r²SCAN+rVV10 predicts that Ga₂In₂K (I4/mmm) has an elongation of the crystal's equilibrium form of 1.18, a degree of flatness of the equilibrium particle shape of 1, a Wulff area ratio A_{hkl}/A_total for the dominant form of 37 %, a weighted surface energy of the Wulff shape of 0.70 J m⁻², a formation energy of a 5 nm nanoparticle of -0.085 eV per atom and an equilibrium crystal shape (ECS) sphericity Ψ of 0.96.
DFT (r2SCAN) gives Cu₃Ga(111) surface (Pm3̄m) an E_vac − E_F of 4.83 eV.
DFT (r2SCAN) gives C14 Be₂Fe (P6₃/mmc) an energy cost of the most favourable interchange of two atoms of different species of 2.12 eV.
DFT (r2SCAN) predicts that Na₃O₁₆Ti₈ (Pm) (remark: the magnetic order is undecided) has a magnetization M of 0.11 Bohr magnetons per atom.
DFT (r2SCAN) gives Ag₄AlCa (Cmmm) an enthalpy of formation of -0.22 eV per atom.
r²SCAN+rVV10 gives InSn4Bi (C2/m) a modulus of rigidity of 8 GPa and an E of 22 GPa.
DFT (r2SCAN) predicts that C₂Hf₃ (Fddd) has a calculated density of 12.46 g/cm^3, a decomposition energy ΔE_d (compound minus competing phases) of -13 meV atom⁻¹, a cohesive energy of the solid of 7.84 eV per atom and an electronic DOS g(E_F) of 0.27 per eV per atom.
r²SCAN+rVV10 predicts that NbSeS (R3m) has a maximum local magnetic moment of 0.45 μ_B, a net magnetization of 0.00 T and an energy of the lowest non-ferromagnetic order relative to the ferromagnetic state of -5 meV per magnetic atom.
r²SCAN+rVV10 predicts that CaCdSe₂(100) surface (P4̄m2) has a surface energy σ of 0.48 J m⁻².
DFT-PBEsol predicts that Mo₃Si₃W₂ (Ibam) has a calculated density of 10.90 g/cm^3 and an electronic DOS g(E_F) of 0.51 per eV per atom.
r²SCAN+rVV10 gives the (10-17) surface of Sc8C3N (R-3m) a surface energy σ of 1.85 J m⁻².
DFT (r2SCAN) gives Mg₁₆Sr₃ (P6₃/mmc) a magnetization M of 0.00 Bohr magnetons per atom.
DFT (r2SCAN) gives Ge₃P₁₆Si₄TiZn₈(100) surface (I4̄) a surface energy σ of 0.94 J m⁻².
DFT (r2SCAN) gives MoSi2-type PdZr₂(103) surface a surface energy σ of 1.61 J m⁻².
hybrid DFT (HSE06) gives Ca₅N₆Si₂ (C2/m) an enthalpy of formation of -1.18 eV per atom.
DFT (r2SCAN) predicts that CoSb₂Zr₆ (P6̄2m) has an elongation of the crystal's equilibrium form of 1.06, a degree of flatness of the equilibrium particle shape of 1, a Wulff area ratio A_{hkl}/A_total for the dominant form of 40.4 %, a weighted surface energy of the Wulff shape of 1.62 J m⁻², a formation energy of a 5 nm nanoparticle of -0.342 eV per atom and an equilibrium crystal shape (ECS) sphericity Ψ of 0.96.
DFT (r2SCAN) gives Ni₂SiY(110) surface (Pnma) (NSP calculation) a surface energy σ of 1.60 J m⁻².
DFT (r2SCAN) gives HfMoN₂ (Pmmn) an enthalpy of formation of -1.18 eV per atom.
r²SCAN+U gives Cu16ScIn7O32 (C2) a volume of 10.3 Å³ per atom.
r²SCAN+U predicts that NiTeO4 (P21/c) has a volume of 11.0 Å³ per atom.
hybrid DFT (HSE06) gives BaNiO₅Y₂ (Immm) a computed minimum direct energy gap of 3.85 eV. In the lab, BaNiO5Y2 (Immm) shows a band gap of 2.3 eV (photoemission and inverse photoemission).
DFT (r2SCAN) gives the (100) surface of Ta11V4 (P42/mnm) a surface energy σ of 2.87 J m⁻².
DFT (r2SCAN) predicts that La2Bi4O9 (C2) has a clamped-ion dielectric permittivity ε(∞) of 5.50, a min. optical phonon freq. (Γ point) of 58 1/cm, a top of the phonon spectrum at Γ with the LO–TO correction applied of 601 1/cm and a mean infrared-active phonon frequency of 92 1/cm.
r²SCAN0 predicts that trigonal BiF₃ has a computed band-gap energy of 8.05 eV.
DFT (r2SCAN) predicts that AcAl₂Ir₂ (P4/nmm) has a magnetization M of 0.00 Bohr magnetons per atom.
r²SCAN+rVV10 predicts that a neutral S vacancy in Li3Sb17S27 (P1) (S-rich) has a ΔE_f of 1.17 eV.
r²SCAN+rVV10 gives orpiment (As₂S₃) a bulk modulus of 21 GPa. Experiment gives it a bulk modulus of 13.3 GPa (monoclinic alpha (orpiment), 300 K, high-pressure powder XRD).
derived from HSE06, and from the study of self-trapping (r²SCAN, with the carrier's self-interaction removed), with any spin-orbit correction gives BaZnOSe (P63mc) a computed separation of the self-trapped hole level from the CBM (any SOC correction included in the gap) of 2.46 eV.
DFT (r2SCAN) gives Ba₃O(021) surface (Cmme) an E_vac − E_F of 2.40 eV.
DFT (r2SCAN) predicts that Fe₃GaNb₂ (P6₃/mmc) has a computed band-gap energy of 0.00 eV.
a search for surface states (r²SCAN) gives B₂O₆Sr₃ (R3̄c) a computed energy by which filled surface states extend into the bandgap of 0.28 eV.
hybrid DFT (HSE06) predicts that Na4HgSe3 (Cc) has a computed minimum direct energy gap of 2.13 eV.